{"formula": "HfZr2B6", "sg": "P6/mmm", "case": "Ti substituting for Zr, 1 in 12", "xc": "r2SCAN+D3(BJ)-ATM", "substitution energy [eV]": 0.22}
{"formula": "Ag2GeSe4Zn", "sg": "#82", "case": "B_Ge, 1 of 5 replaced", "xc": "r²SCAN", "substitution energy [eV]": 1.23}
{"formula": "KB2SbO6", "sg": "R-3", "case": "neutral Cu interstitial, 40-atom cell, from the pure elements", "xc": "GGA-PBEsol", "formation energy [eV]": 3.21}
{"formula": "CuGe2Hf2", "sg": "#12", "xc": "SevenNet-0 (machine-learned potential)", "lowest optical-branch frequency at the BZ center (negative for an imaginary mode) [cm-1]": 48.75}
{"formula": "Ag2CuSbTe4", "sg": "I-42m", "case": "(100) surface, 9.3 Å film", "xc": "GGA-PBEsol", "work function Φ [eV]": 4.78}
{"formula": "6H-SiC", "sg": "P63mc", "experiment": "band gap = 3.0 eV (6H, 298 K)", "xc": "AM05", "calculated largest energy gap near the Fermi level [eV]": 1.882, "calculated E_LUMO − E_HOMO [eV]": 1.882}
{"formula": "CsRbS2", "sg": "#44", "case": "V_Cs (q = 0), supercell size: 32 atoms, reference: pure elements", "xc": "TM", "remark": "doubtful: it includes the strain energy of another functional's geometry", "formation energy [eV]": 2.92}
{"formula": "HfPt4Se9Te", "sg": "#156", "case": "V_Se (q = 0) (site 6 of 9), calculated in a cell of 45 atoms", "xc": "r2SCAN+D3(BJ)", "DOS within ~0.4 eV of EF [states/eV per atom]": 0.237}
{"formula": "Bi2Cl9Cs3", "sg": "#150", "case": "Cd_Bi, 1 of 4 replaced", "experiment": "Bi2Cl9Cs3 (Pnma): optical gap = 3.28 eV (the energy of the exciton peak, at room temperature, by spectroscopic ellipsometry, on a single crystal)", "xc": "HSE06", "calculated largest energy gap near the Fermi level [eV]": 3.707, "calculated E_LUMO − E_HOMO [eV]": 0.034, "max. atomic spin moment ms [Bohr magnetons]": 0.083}
{"formula": "O4PtS", "sg": "#63", "xc": "r2SCAN+D3(BJ)", "cell volume per atom [Å3/atom]": 11.4}
{"formula": "Co4Rh(10-11) slab", "sg": "#166", "case": "4.4 Å slab", "xc": "GGA-PBEsol", "DOS within ~0.2 eV of EF [states/eV per atom]": 1.333, "spin polarization near EF [%]": -50.59, "max. atomic spin moment ms [Bohr magnetons]": 1.915}
{"formula": "Au4Ge3MgSr2", "sg": "#21", "case": "Sn_Ge (4-fold site), 1 of 9 replaced", "xc": "HSE06", "remark": "doubtful: it includes the strain energy of another functional's geometry", "substitution energy [eV]": -0.37}
{"formula": "Hf5PtZn4", "sg": "#123", "case": "Al_Zn (next to 8 Hf, 1 Pt and 5 Zn), 1 of 16 replaced", "xc": "HSE06", "DOS within ~0.4 eV of EF [states/eV per atom]": 0.433}
{"formula": "AlPd2Pt", "sg": "#12", "xc": "WC", "DOS within ~0.4 eV of EF [states/eV per atom]": 0.728}
{"formula": "CrLaO8P2", "sg": "#147", "case": "Sn_P, 1 of 6 replaced", "xc": "GGA-PBEsol", "net μ_spin per cell [Bohr magnetons]": 8, "max. atomic spin moment ms [Bohr magnetons]": 2.170}
{"formula": "C4TaTi4V3", "sg": "#160", "xc": "r²SCAN", "cell length a [Å]": 5.970, "lattice constant c [Å]": 14.44}
{"formula": "In3Pd13", "sg": "#38", "xc": "r2SCAN+D3(BJ)", "DOS within ~0.4 eV of EF [states/eV per atom]": 0.755}
{"formula": "ZrPdAg", "sg": "P4/nmm", "case": "W substituting for Zr, 1 in 8", "xc": "LDA", "remark": "doubtful: it includes the strain energy of another functional's geometry", "substitution energy [eV]": 1.24}
{"formula": "NiPt2Si3Ti3(100) slab", "sg": "#44", "case": "8.1 Å slab", "xc": "r²SCAN", "average nearest-neighbor distance ⟨dNN⟩ [Å]": 2.386, "geometric slab thickness excluding atomic radii [Å]": 6.165, "minimum interatomic distance [Å]": 2.283}
{"formula": "GaHfSc2(110) slab", "sg": "#123", "case": "4.5 Å slab", "xc": "WC", "DOS within ~0.2 eV of EF [states/eV per atom]": 0.967}
{"formula": "Al2LaPd4Zn", "sg": "#166", "case": "In_Zn, 1 of 4 replaced", "xc": "r²SCAN", "substitution energy [eV]": 0.67}
{"formula": "HgS3Zn2(11-20) slab", "sg": "#160", "case": "3.9 Å slab", "xc": "SevenNet-0 (machine-learned potential)", "surface energy σ [J/m^2]": 0.19}
{"formula": "C15 LaRh2", "sg": "#227", "case": "Fe_Rh, 1 of 16 replaced", "xc": "r²SCAN", "spin polarization near EF [%]": -10.00, "net μ_spin per cell [Bohr magnetons]": 3.342, "max. atomic spin moment ms [Bohr magnetons]": 3.147}
{"formula": "CaHI", "sg": "#129", "case": "freestanding sheet, 2L", "xc": "HSE06+D3", "ionization potential [eV]": 7.15}
{"formula": "zinc-blende SZn", "sg": "#216", "case": "Ti_Zn, 1 of 16 replaced", "xc": "vdW-DF2", "net μ_spin per cell [Bohr magnetons]": 1.927, "max. atomic spin moment ms [Bohr magnetons]": 1.421}
{"formula": "AuCa2Pd", "sg": "#11", "xc": "GGA-PBEsol", "cell volume per atom [Å3/atom]": 23.5}
{"formula": "Hf3N8Sc4Ta", "sg": "#166", "case": "Mo_Hf, 1 of 6 replaced", "xc": "r²SCAN", "DOS within ~0.4 eV of EF [states/eV per atom]": 0.259}
{"formula": "LaNaNiO6W", "sg": "#11", "case": "V_O (q = 0) (site 4 of 4), supercell size: 40 atoms, reference: pure elements", "xc": "GGA-PBEsol", "remark": "doubtful", "formation energy [eV]": 4.07}
{"formula": "zinc-blende InP", "sg": "F-43m", "experiment": "a = 5.86 Å (cubic)", "xc": "r²SCAN", "cell length a [Å]": 5.903}
{"formula": "MgNiPdSc", "sg": "#216", "xc": "AM05", "DOS within ~0.4 eV of EF [states/eV per atom]": 0.619}
{"formula": "CaCoGa4", "sg": "#51", "xc": "r²SCAN", "cell volume per atom [Å3/atom]": 17.0}
{"formula": "Ge2Pd2U(100) slab", "sg": "#139", "case": "4.1 Å slab", "xc": "GGA-PBEsol", "remark": "not the ground state", "DOS within ~0.2 eV of EF [states/eV per atom]": 1.703, "spin polarization near EF [%]": 58.81}